Computed values

Task: estimate the DFT-r2SCAN result for Rh2GeSb in Pmc21.
Answer: bulk resistivity at room temperature 23 uOhm cm

Q: What does PET-MAD-S 1.6 (machine-learned potential) give for LaPdSi in P-6m2 (-1.2% uniaxial strain parallel to [1-100])?
A: The lowest optical phonon frequency at Γ (imaginary shown as negative) is 100.1 cm-1.

Task: estimate the rVV10 result for MgSb2F8 in C2/m.
Answer: bulk modulus K 50 GPa

Q: What does DFT-r2SCAN give for ZnGa2SiP4 in I-42m?
A: The lowest optical phonon frequency at Γ (imaginary shown as negative) is 109.3 cm-1.

Task: estimate the DFT-HSE06 result for CdHgZn2S4 in R3m.
Answer: cell volume per atom 23 Å3/atom

Task: estimate the DFT-r2SCAN result for W8NbMo in P-1 (-4.5% (001) biaxial strain, out-of-plane dimension fixed).
Answer: average distance from each atom to its closest neighbor 2.631 Å, smallest first-neighbour distance of niobium 2.637 Å and longest Nb bond length in the first coordination shell 2.722 Å

Q: What does DFT (LDA) give for Cs2NaGaH6 in Fm-3m?
A: The heat of formation is -0.3 eV/atom.

Q: What does PET-MAD-S 1.6 (machine-learned potential) give for ZnAlAsSe in R3m?
A: The cell volume per atom is 23 Å3/atom.

Q: What does DFT (LDA) give for Al4N3P in I-42m (fixed Ga4N3P cell)?
A: The calculated VBM–CBM gap is 1.0 eV.

Task: estimate the DFT-HSE06 result for Ba2STe in R3m.
Answer: calculated lowest direct bandgap 3.219 eV

Q: What does DFT-PBEsol give for TaMn3Ge2C2 in P3m1?
A: The bulk modulus K is 202 GPa.

Q: What does DFT-PBEsol give for Cd4HgZnS6 in P3m1?
A: The elastic modulus C13 is 46.20 GPa, the elastic modulus C33 is 106.0 GPa, the elastic modulus C44 is 15.82 GPa, the Poisson's ratio (Voigt–Reuss–Hill average) is 0.367, the longitudinal sound velocity v_l (polycrystalline) is 4.064 km/s and the transverse wave speed c_T in a polycrystalline solid is 1.863 km/s.

Q: What does r2SCAN+rVV10 give for Mn3HgTe4 in P1 (+3% strain along [010], no Poisson relaxation)?
A: The calculated VBM–CBM gap is 1.4 eV.

Task: estimate the DFT-HSE06 result for C15 NbCr2 in Fd-3m.
Answer: cell volume per atom 14 Å3/atom
When it is measured, the volume is 14.13 Å³/atom (diffraction).

Task: estimate the HISS+SOC result for chalcopyrite cadmium germanium arsenide in I-42d.
Answer: calculated lowest direct bandgap 0.690 eV
As measured, it has a band gap of 0.57 eV.

Task: estimate the DFT-r2SCAN result for TiZr3SSe7 in P3m1 (+1% (0001) biaxial strain, out-of-plane dimension fixed).
Answer: calculated VBM–CBM gap 0.4 eV

Q: What does DFT-r2SCAN give for TaWMo4 in Cmmm ((010)-plane biaxial strain: -2%)?
A: The lowest optical phonon frequency at Γ (imaginary shown as negative) is 143.2 cm-1.

Task: estimate the DFT-PBEsol result for Cd3AsClI2 in Pm.
Answer: lowest optical phonon frequency at Γ (imaginary shown as negative) 22.95 cm-1

Task: estimate the r2SCAN+D3(BJ) result for strontium aluminate in Pnma (fixed CaAl2O4 cell).
Answer: calculated VBM–CBM gap 5.3 eV
In experiments on unstrained SrAl2O4 (P21), the optical gap is 6.5 eV (onset of fundamental absorption in VUV spectra).

Task: estimate the DFT (LDA) result for VMnGa in I4mm.
Answer: heat of formation -0.3 eV/atom

Q: What does DFT-PBEsol give for lithium metaborate in Cc?
A: The cell volume per atom is 10 Å3/atom.
Measurements on LiBO2 (P21/c) find a volume of 9.26 Å³/atom (diffraction).

Task: estimate the DFT-PBEsol result for SrCd2F6 in P-31m.
Answer: Debye temperature derived from elastic moduli 261.3 K

Task: estimate the WC result for silver aluminum disulfide in R-3m.
Answer: relative energy vs. the I-42d polymorph 17.68 meV/atom

Q: What does M06-SX give for SrLaAsS in R3m (+3.6% shear strain between [11-20] and [0001])?
A: The calculated lowest direct bandgap is 1.702 eV.

Q: What does DFT-PBEsol give for AgHg2AlTe4 in I-42m?
A: The shear modulus (VRH average) is 15.66 GPa, the Hill-averaged Young's modulus is 42.15 GPa, the elastic modulus C11 is 59.22 GPa, the elastic modulus C12 is 39.17 GPa, the elastic modulus C13 is 39.46 GPa and the elastic modulus C33 is 56.48 GPa.

Q: What does MACE-MPA-0 (machine-learned potential) give for Sc3CoAl3Si2 in P-62m?
A: The shear modulus (VRH average) is 75.18 GPa, the Hill-averaged Young's modulus is 183.9 GPa, the elastic modulus C11 is 189.5 GPa, the elastic modulus C12 is 58.82 GPa, the elastic modulus C13 is 74.86 GPa and the elastic modulus C33 is 201.8 GPa.

Q: What does rVV10 give for 3R-NbSe2 in R3m (+1% biaxial strain in the (0001) plane, other dimensions held)?
A: The lowest optical phonon frequency at Γ (imaginary shown as negative) is 120.6 cm-1.

Task: estimate the DFT-PBEsol result for TiGeO4 in Cmmm (remark: doubtful).
Answer: mean high-frequency relative permittivity 5.978 and mean long-wavelength refractive index 2.445

Q: What does SevenNet-l3i5 (machine-learned potential) give for Pb2AlNbO6 in Fm-3m?
A: The cell volume per atom is 13 Å3/atom.

Q: What does r2SCAN-L give for δ-AuSn in P63/mmc (remark: doubtful: it includes the strain energy of another functional's geometry)?
A: The heat of formation is -0.1 eV/atom.
Experimentally, it has a formation enthalpy of -30.5 kJ/mol (hexagonal, 298 K).

Task: estimate the WC result for CaRhP in P-6m2.
Answer: mean Fermi velocity ⟨v_F⟩ 4.743 10⁵ m/s

Q: What does DFT-r2SCAN give for CaMgSe2 in R-3m?
A: The unit-cell parameter a is 4.033 Å, the lattice parameter c is 19.77 Å, the volumetric mass density is 3.976 g/cm^3, the average distance from each atom to its closest neighbor is 2.815 Å and the shortest distance between magnesium and a neighbouring atom is 2.775 Å.